DFT results

ordered Si₀.₅Sn₀.₅ in P3m1, No. 156 (-1.5% (0001) biaxial strain) was studied in GFN1-xTB (tight binding), where its average volume per atom equals 27 Å³ per atom.

Within r2SCAN+rVV10, C₁₀H₆B₂F₄N₄ in C2/m, No. 12 (under an applied pressure of 6 GPa) is found to have an average volume per atom of 8 Å³ per atom. When C10H6B2F4N4 (C2/m) at ambient pressure is measured, the volume is 10.73 Å³/atom (150 K, diffraction).

rosiaite (lead metaantimonate) was studied in r²SCAN, where its average volume per atom equals 15 Å³ per atom. As measured, it has a volume of 14.54 Å³/atom (diffraction).

Within PET-OMat-S (machine-learned potential), Ni5Si3 in Cmmm is found to have an average volume per atom of 11 Å³ per atom.

Within r²SCAN, HgMn2GeO6 in R3 is found to have an average volume per atom of 11 Å³ per atom.

Within r²SCAN, Co₃CuAl₄ in P2/m, No. 10 is found to have an average volume per atom of 12 Å³ per atom.

Mn3Co4Ga in P4/mmm was studied in r²SCAN, where its average volume per atom equals 11 Å³ per atom.

Ti3Cu4 in I4/mmm was studied in SevenNet-l3i5 (machine-learned potential), where its average volume per atom equals 14 Å³ per atom. As measured, it has a volume of 13.86 Å³/atom (diffraction).

Within PBEsol, Au₃Cu₄Si in P4/mmm, No. 123 (under an applied pressure of 6 GPa) is found to have an average volume per atom of 13 Å³ per atom.

C4MnNS5 in C2/c (at 4 GPa) was studied in rVV10, where its average volume per atom equals 18 Å³ per atom.

Within r2SCAN+D3(BJ), Hf3PtS8 in P-3m1 is found to have an average volume per atom of 21 Å³ per atom.

Cd2Sn2ZnSe5 in R3m (at 3 GPa) was studied in vdW-DF2, where its average volume per atom equals 26 Å³ per atom.

NaAg₂AlBr₆ in Fm-3m, No. 225 was studied in MS-B86bl, where its average volume per atom equals 31 Å³ per atom.

ordered PbS₀.₂₅Se₀.₅Te₀.₂₅ in C2/m, No. 12 was studied in GFN1-xTB (tight binding), where its average volume per atom equals 26 Å³ per atom.

Within r²SCAN, LaRuIrAsP in Imm2, No. 44 is found to have an average volume per atom of 19 Å³ per atom.

CrPd4Au3 in I4/mmm (spins alternating (110) planes) was studied in PBEsol, where its average volume per atom equals 15 Å³ per atom.

Within PET-MAD-S 1.6+D3(BJ) (machine-learned potential), C₄H₉N₅ in C2/c, No. 15 is found to have an average volume per atom of 9 Å³ per atom. Experiment gives C4H9N5 (C2/c) a volume of 8.69 Å³/atom (150 K, diffraction).

ScIn3AlN5 in Imm2 was studied in PBEsol, where its average volume per atom equals 14 Å³ per atom.

Ti3HfCN3 in P4/mmm was studied in vdW-DF2, where its average volume per atom equals 11 Å³ per atom.

Within PBEsol, Cs₂RbFeF₆ in I4/m, No. 87 is found to have an average volume per atom of 19 Å³ per atom.

Within PET-OMat-S (machine-learned potential), YCoAl2 in Cmcm is found to have an average volume per atom of 18 Å³ per atom.

Ba₂ZnBi₂ in Cmc2₁, No. 36 was studied in PET-OMat-S (machine-learned potential), where its average volume per atom equals 40 Å³ per atom. Experiment gives Ba2ZnBi2 (Ibam) a volume of 36.96 Å³/atom (200 K, diffraction).

Within PBEsol, AgPS in Pnma, No. 62 (under an applied pressure of 2 GPa) is found to have an average volume per atom of 19 Å³ per atom.

Mg2Si in Fm-3m (+1.6% uniaxial strain along [111]) was studied in r²SCAN, where its average volume per atom equals 21 Å³ per atom. Experiment gives unstrained Mg2Si (Fm-3m) a volume of 21.22 Å³/atom (diffraction).

GaBP₂ in P-4m2, No. 115 was studied in PBEsol, where its average volume per atom equals 15 Å³ per atom.

ordered Mg₀.₄Hg₀.₄Zn₀.₂S in R3m, No. 160 was studied in HSE06, where its average volume per atom equals 23 Å³ per atom.

Within HSE06, Ti3Co3Al2 in R32 is found to have an average volume per atom of 13 Å³ per atom.

ordered PbS₀.₂₅Se₀.₂₅Te₀.₅ in P4mm, No. 99 was studied in r²SCAN, where its average volume per atom equals 32 Å³ per atom.

Within PBEsol, MgLa₂ZrO₆ in R-3, No. 148 (+1% (0001) biaxial strain) is found to have an average volume per atom of 13 Å³ per atom.

Ba2ZnS3 in Pnma (+0.8% biaxial strain in the (001) plane) was studied in PBEsol, where its average volume per atom equals 26 Å³ per atom. In the lab, unstrained Ba2ZnS3 (Pnma) shows a volume of 26.74 Å³/atom (diffraction).

D019 trititanium aluminide was studied in PBEsol, where its average volume per atom equals 16 Å³ per atom. As measured, Ti3Al (P63/mmc) has a volume of 16.72 Å³/atom (300 K, diffraction).

PdTiNi₂Ge₂ in P-6m2, No. 187 was studied in MS-B86bl, where its average volume per atom equals 14 Å³ per atom.